Experimentally, bulk MgSiO3 (enstatite, Pbca) has a band gap of 8.8 eV (300 K, normal-incidence specular reflectance). The (001) surface of high-temperature clinoenstatite (magnesium metasilicate) (7.4 Å thick) was studied in revPBE, where its theoretical lowest direct band-gap energy E_dir equals 2.679 eV.
Hf substituting for Nb (site 3 of 3) in TaNb3P4 (space group Pmm2) (under -1.2% of biaxial strain in the (010) plane ({100} on the underlying tetragonal axes), 1 in 12) was studied in DFT-PBEsol, where its cell length a equals 3.274 Å, its lattice parameter b equals 3.371 Å, its lattice constant c equals 11.14 Å, its mean distance between the dopant and its 6 nearest neighbours equals 2.553 Å and its relative change in mean atomic volume equals 0.481 %.
Sb₄AsTe₄Br (space group No. 8) was studied in DFT-HSE06 (remark: doubtful: the step to a band edge, which was taken from another method's bands, may not hold here), where its theoretical bandgap energy equals 0.3 eV.
Within DFT-PBEsol, a slab model of the (0001) surface of W₂Mo₅ (around 13 Å thick, {111} surface in the parent cubic setting) is found to have a cell length a of 4.430 Å, an average nearest-neighbour interatomic distance of 2.604 Å and a thickness between the outermost atoms of 11.24 Å.
Mg₂CdZnO₄ (space group No. 156) was studied in DFT-PBE, where its average electron effective mass equals 0.24 mₑ.
Within PBE+D3, SnGe (space group No. 194) is found to have a density of states within about 0.2 eV of the Fermi energy of 0.497 states/eV per atom.
Within DFT-PBE, a neutral germanium vacancy (site 2 of 3) in Ge₃Si₁₁ (space group No. 8) (56-atom supercell) is found to have a theoretical E_gap (HOMO-LUMO) of 0.000 eV.
Within DFT (LDA), an In₃GaTe₂Se₂(100) slab (space group No. 5) (8.1 Å thick) (remark: doubtful: it includes the strain energy of another functional's geometry) is found to have a surface energy per unit area of 0.2 J/m2.
niobium diarsenide (space group No. 12) was studied in SevenNet-l3i5 (machine-learned potential), where its formation energy equals -0.5 eV per atom.
A slab model of the (110) surface of indium phosphide (approximately 8 Å thick) was studied in AM05, where its density of states within about 0.2 eV of the Fermi energy equals 0.342 states/eV per atom.
Sb substituting for Ge in Ge2SiC (space group P-4m2) (1 in 16) was studied in DFT (LDA) (remark: doubtful: it includes the strain energy of another functional's geometry), where its ΔE_sub equals 1.5 eV.
Within DFT-r2SCAN, indium monosulfide (space group No. 225) is found to have a density of states within about 0.4 eV of the Fermi energy of 0.424 states/eV per atom.
ScInAl2N4 (space group Pm) was studied in DFT-PBE, where its atomic volume equals 13 Å3/atom.
In experiments on MoSSe (P3m1), the optical gap is 1.68 eV (film, 1 layer, photoluminescence). A 2D form of 3R-MoSSe (2 layers thick) was studied in HSEsol, where its theoretical bandgap energy equals 1.4 eV.
Ag₂ZnSnO₄ (space group No. 12) was studied in DFT-PBE, where its G_H equals 31.93 GPa, its isotropic Young's modulus in the Voigt–Reuss–Hill (VRH) scheme equals 87.28 GPa, its ν_H equals 0.367, its longitudinal acoustic velocity (polycrystalline average) equals 4.710 km s⁻¹ and its transverse sound velocity v_t of the polycrystalline aggregate equals 2.161 km s⁻¹.
A bismuth substitutional on molybdenum in WMoS₄ (space group No. 187) (1 out of 4) was studied in DFT-HSE06 (remark: doubtful: the step to a band edge, which was taken from another method's bands, may not hold here), where its theoretical E_gap (HOMO-LUMO) equals 0.000 eV.